formula; space group; case; method; remark; result; measured
RuO2; P42/mnm; Cd substituting for Ru, 12.5% Cd; PBEsol; doubtful: the average over energy may be far from the value at the Fermi level itself, and can even change the other way; density of states within about 0.4 eV of the Fermi energy 0.605 states/eV per atom; -
ZrPd₂Ag(110); P4/mmm, #123; 9.7 Å thick; PBEsol; -; density of states within about 0.2 eV of the Fermi energy 0.440 states/eV per atom; -
Al₇As₄Sb₃; Imm2, #44; neutral antisite Al on the Sb sublattice (site 2 of 2), 28-atom supercell, referenced to the pure elements; LAK; doubtful: it includes the strain energy of another functional's geometry; formation energy 2.88 eV; -
RuPt; P4/mmm, #123; neutral Pt vacancy, 32-atom supercell; r2SCAN; -; density of states within about 0.4 eV of the Fermi energy 1.310 states/eV per atom; -
Mn2Ta2O7; C2/m; (010) surface, 8.9 Å film; MVS; not the ground state; maximum site-projected spin moment 4.564 μB; -
chalcopyrite AgGaS2; I-42d; Pd substituting for Ag, 12.5% Pd; DD-RSH-CAM; -; "calculated maximum bandgap in the neighbourhood of the Fermi energy 2.650 eV; calculated electronic gap between occupied and empty levels 2.650 eV; cell spin magnetic moment 1 μB; maximum site-projected spin moment 0.744 μB"; undoped AgGaS2 (I-42d): band gap = 2.73 eV
YNi3; C2/m; Ta substituting for Y (16-fold site), 1 in 9; r2SCAN; doubtful: two programs disagree under PBEsol; cell spin magnetic moment 5.059 μB; -
zinc tantalate; Imm2, #44; -; PBEsol; without LO-TO splitting; highest phonon wavenumber at q = 0 (without LO–TO splitting) 920 cm^-1; -